crystal	symmetry	case	method	remark	theoretical lowest direct bandgap [eV]	lab value
Al2PAs	Cm	-	PBE+D3(BJ)	-	1.747	-
ordered Hf₀.₄Zr₀.₆S₂	-	2D slab, under an in-plane biaxial strain of +1.2%	HSE06@PBE	-	2.394	-
ZrGe2SiO8	Cmmm	-1.6% biaxial strain in the (001) plane	GLLB-SC	-	4.486	-
Mg2Zn2S3Se	P3m1	+0.8% biaxial strain in the (0001) plane	GGA-PBE	-	1.940	-
lanthanum yttrium oxide	P3m1	-	GW (G₀W₀@PBE)	-	6.111	-
Cd2SeTe	P3m1	-	GGA-PBEsol	doubtful: the gap is so narrow that the bands may be crossed or inverted	0.122	-
RbKLa2Te4	C2/m	+1.5% uniaxial strain along [001]	GGA-PBE	-	1.807	-
ZrPtSi	F-43m	-0.5% biaxial strain in the (001) plane	HSE03	-	2.281	-
cubic gallium phosphide	-	(110) in-plane biaxial strain of +1%	GGA-PBEsol	-	1.616	unstrained GaP (zincblende, F-43m): smallest direct gap 2.78 eV (300 K, at zone centre)
Ga₅AlP₅As	Cm	(001) in-plane biaxial strain of +0.5%	HSE06@PBE	-	1.649	-
ordered Ge₀.₂₅Si₀.₇₅O₂	Immm	(001) in-plane biaxial strain of +1.5%	GW (G₀W₀@PBEsol)	-	6.164	-
wurtzite beryllium telluride	P6₃mc	(0001) in-plane biaxial strain of -1.2%	GLLB-SC	-	4.119	unstrained BeTe (zinc blende, F-43m): smallest direct gap 4.1 eV (300 K, optical reflection)
Na₃SbO₃	I4̄3m	under an applied pressure of 6 GPa	HSE06@PBE	-	4.088	-
Bi₃SbTe₆	Pm	-2.4% [100] uniaxial strain	HSE	-	0.720	-
SiS2-type beryllium chloride	-	(100) in-plane biaxial strain of +2%, no out-of-plane cell relaxation	r2SCAN+D3(BJ)	-	7.431	-
CdLu2S4	Fd-3m	on the lattice of MgLu2S4	HSE06@PBE	-	2.091	unstrained CdLu2S4 (Fd-3m): band gap 2.5 eV (powder, 300 K, optical)